Calculated properties

NiPtAuZn [P4/mmm], 2 + 2 superlattice; PET-OMat-S (machine-learned potential); formation energy -0.23 eV/atom
lithium niobite (LiNbO₂); DFT-HSE06; formation energy -2.54 eV/atom
trigonal VTe₂ [P3̄m1]; DFT-HSE06 (remark: doubtful: it includes the strain energy of another functional's geometry); formation energy -0.55 eV/atom
Pd3In [Pm-3m]; r2SCAN+rVV10 (remark: doubtful: it includes the strain energy of another functional's geometry); formation energy -0.47 eV/atom [measured: Pd3In (I4/mmm): formation enthalpy = -212.6 kJ/mol (powder, 320 K, liquid-tin solution calorimetry)]
orthorhombic CoAgCu₄ [Amm2], (1+1) SL; SCAN+rVV10 (remark: doubtful: it includes the strain energy of another functional's geometry); formation energy 0.16 eV/atom
Ga2Te3 [I41md]; DFT-PBEsol; formation energy -0.24 eV/atom [measured: Ga2Te3 (α, F-43m): formation enthalpy = -239 kJ/mol]
rhombohedral BaSrPb₂Br₂ [R3m], (1+1) SL; SevenNet-l3i5 (machine-learned potential); formation energy -1.30 eV/atom
tetragonal Ti₂TaVN₂ [P4mm]; LAK (remark: doubtful: it includes the strain energy of another functional's geometry); formation energy -1.18 eV/atom
trigonal Ga₂AlBP₃Sb [P3m1], (2+2) SL; DFT-PBEsol; formation energy -0.06 eV/atom
monoclinic CdHgMg₄S₂Te₃Se [Cm], (1+1) SL; PET-OMAD-S (machine-learned potential); formation energy -0.81 eV/atom
Y10CP [R-3m], 2 + 2 superlattice; SevenNet-0 (machine-learned potential); formation energy -0.30 eV/atom
GeSeS [Pc], 1 + 1 superlattice; MACE-MPA-0+D3(BJ) (machine-learned potential); formation energy -0.33 eV/atom